Simulation summary

We ran HSE06 on rhombohedral SrPd [R-3m, #166] (remark: doubtful) and found that its mean Fermi velocity is 3.458 10⁵ m/s.
We ran LDA (VWN) on cubic AsCu3 [Pm-3m, #221] (under 3 GPa) (remark: doubtful) and found that its mean Fermi velocity is 9.492 10⁵ m/s.
When tetragonal Ni2CuGa [P4/mmm, #123] is calculated with AM05 (remark: doubtful), the mean Fermi velocity is 3.841 10⁵ m/s.
When tetragonal Y2PtNi [P4/mmm, #123] is calculated with r2SCAN+rVV10 (remark: doubtful), the mean Fermi velocity is 6.412 10⁵ m/s.
We ran r²SCAN on orthorhombic TiGe [Cmcm, #63] (remark: doubtful) and found that its mean Fermi velocity is 2.795 10⁵ m/s.
We ran PBEsol on L12 PtPd3 (-1% (001) biaxial strain) (remark: doubtful) and found that its mean Fermi velocity is 2.617 10⁵ m/s.
As measured, TiAu (Pmma) has an ordered moment of 0.15 μB (orthorhombic Pmma, for Ti, neutron diffraction). When B19 TiAu martensite is calculated with r2SCAN+rVV10, the mean Fermi velocity is 3.642 10⁵ m/s, the spin polarisation near the Fermi level is 15.92 % and the largest spin moment on one atom is 0.967 μB.
When tetragonal Pd2GeSi [P4mm, #99] is calculated with WC (remark: doubtful), the mean Fermi velocity is 7.059 10⁵ m/s.
We ran WC on Pd2CuIn [P4/mmm] (on the lattice of Ag2CuIn) (remark: doubtful) and found that its mean Fermi velocity is 4.448 10⁵ m/s.
When Hf2TiRh [P4/mmm] is calculated with r²SCAN (remark: doubtful), the mean Fermi velocity is 2.747 10⁵ m/s.
We ran LDA on tetragonal AuInPd2 [P4/mmm, #123] (remark: doubtful) and found that its mean Fermi velocity is 8.027 10⁵ m/s.
When tetragonal AgGa2Ge [P4/mmm, #123] (with the lattice vectors of MgGa2Ge) is calculated with WC (remark: doubtful), the mean Fermi velocity is 11.57 10⁵ m/s.
We ran PBEsol+D3(BJ) on Ca3Zn [Pm-3m] (on the lattice of Ca3Mg) (remark: doubtful) and found that its mean Fermi velocity is 2.750 10⁵ m/s.
When Rh2CuV [Fm-3m] (on the lattice of Rh2CuPb) is calculated with r²SCAN, the mean Fermi velocity is 2.497 10⁵ m/s.
When cubic ZrZn [Pm-3m, #221] is calculated with WC (remark: doubtful), the mean Fermi velocity is 2.939 10⁵ m/s and the Drude plasma energy (mean over directions) is 2.076 eV.
When Mg2ZnNi [P4/mmm] is calculated with LDA (remark: doubtful), the mean Fermi velocity is 8.071 10⁵ m/s.
We ran SOGGA on tetragonal In2SnPb [I-4m2, #119] ([010] axis strained uniaxially by +2%) (remark: doubtful) and found that its mean Fermi velocity is 9.885 10⁵ m/s and its energy relative to the unstrained cell is 0.819 meV/atom.
When MgTiPdIn [P4mm] is calculated with r²SCAN (remark: doubtful), the mean Fermi velocity is 3.205 10⁵ m/s.
We ran PBEsol on tetragonal ZrPd2 [I4/mmm, #139] (with the lattice vectors of TiPd2) (remark: doubtful) and found that its mean Fermi velocity is 4.125 10⁵ m/s.
We ran r²SCAN on tetragonal MgY2Cu [P4mm, #99] (with the lattice vectors of MgY2Ag) (remark: doubtful: the cells may be in different spin or electronic states, so their differences needn't come from the stated change) and found that its mean Fermi velocity is 4.349 10⁵ m/s and its Drude plasma energy (in the basal plane) is 3.720 eV.
When tetragonal AuIn2 [P4/mmm, #123] (with the lattice vectors of PdIn2) is calculated with r²SCAN (remark: doubtful), the mean Fermi velocity is 11.24 10⁵ m/s.
We ran HSE06 on CsCl-type ScZn (remark: doubtful) and found that its mean Fermi velocity is 5.689 10⁵ m/s.
We ran MS-PBEl on rhombohedral AuZn2Ga [R3m, #160] (remark: doubtful) and found that its mean Fermi velocity is 11.82 10⁵ m/s.
We ran PBEsol+SOC on rhombohedral InSnSb2 [R-3m, #166] and found that its mean Fermi velocity is 9.395 10⁵ m/s.
We ran TASK on KAs [Cmcm] (remark: doubtful) and found that its mean Fermi velocity is 4.271 10⁵ m/s.
When tetragonal NbMo3 [P4/mmm, #123] is calculated with LDA (remark: doubtful), the mean Fermi velocity is 6.888 10⁵ m/s.
When tetragonal Zr2CuGe [P4/mmm, #123] (with the lattice vectors of Ti2CuGe) is calculated with LDA (remark: doubtful), the mean Fermi velocity is 3.607 10⁵ m/s.
We ran r2SCAN+SOC on tetragonal Y2PdAg [P4/mmm, #123] ((110)-plane biaxial strain: +2%, cell clamped out of plane) (remark: doubtful) and found that its mean Fermi velocity is 5.106 10⁵ m/s and its energy relative to the unstrained cell is 9.442 meV/atom.
When Ir3Rh [Pm-3m] is calculated with r²SCAN (remark: doubtful), the mean Fermi velocity is 5.843 10⁵ m/s.
When InGa2Sn [P4/mmm] is calculated with WC (remark: doubtful), the mean Fermi velocity is 11.11 10⁵ m/s.
We ran r²SCAN on orthorhombic W2IrCu [Cmmm, #65] (remark: doubtful) and found that its mean Fermi velocity is 4.735 10⁵ m/s.
We ran r²SCAN on MgLaPd2 [P4/mmm] and found that its mean Fermi velocity is 5.949 10⁵ m/s, its Drude plasma energy (mean over directions) is 5.030 eV, its Drude plasma energy (in the basal plane) is 4.738 eV, its Drude plasma energy (along c) is 5.569 eV, its resistivity times mean free path, ρλ (mean over directions) is 13.88 10⁻¹⁶ Ω m² and its resistivity times mean free path, ρλ (in the basal plane) is 15.98 10⁻¹⁶ Ω m².